## MgScInZn (space group No. 47)
PBEsol results
formation energy from the elements: -0.31 eV atom⁻¹

## MgCd5S3Se3 (space group No. 156)
PBEsol results
formation energy from the elements: -0.72 eV atom⁻¹

## Y4BiP2Se (space group No. 10)
BEEF-vdW results
formation energy from the elements: -1.49 eV atom⁻¹

## Si10GeC (space group Cm)
PBEsol results
formation energy from the elements: 0.13 eV atom⁻¹

## SeO2 (space group Ima2)
LDA results
remark: doubtful: it includes the strain energy of another functional's geometry
formation energy from the elements: -0.91 eV atom⁻¹
experimental value: SeO2 (P42/mbc): formation enthalpy -226 kJ/mol, or -0.781 eV/atom

## Ca9Te2Se (space group C2/m)
BEEF-vdW results
formation energy from the elements: -0.76 eV atom⁻¹

## CaIn4Bi2 (space group C2/m)
BLYP results
remark: doubtful: it includes the strain energy of another functional's geometry
formation energy from the elements: -0.08 eV atom⁻¹

## Ac4N2Se3 (space group No. 12)
PBEsol results
formation energy from the elements: -1.75 eV atom⁻¹

## ordered CaMg1.5Zn0.5 (space group No. 166)
LDA results
remark: doubtful: it includes the strain energy of another functional's geometry
formation energy from the elements: -0.13 eV atom⁻¹

## Cd3Pt4Al (space group I4/mmm)
r²SCAN+SOC results
remark: doubtful: it includes the strain energy of another functional's geometry
formation energy from the elements: -0.50 eV atom⁻¹

## Mg2ScSn (space group No. 123)
r2SCAN results
formation energy from the elements: -0.41 eV atom⁻¹

## Al2SiO5 (space group Pnnm)
mBEEF results
remark: doubtful: it includes the strain energy of another functional's geometry
formation energy from the elements: -3.26 eV atom⁻¹
experimental value: formation enthalpy -2590 kJ/mol, or -3.355 eV/atom (298.15 K, solution calorimetry and heat capacities)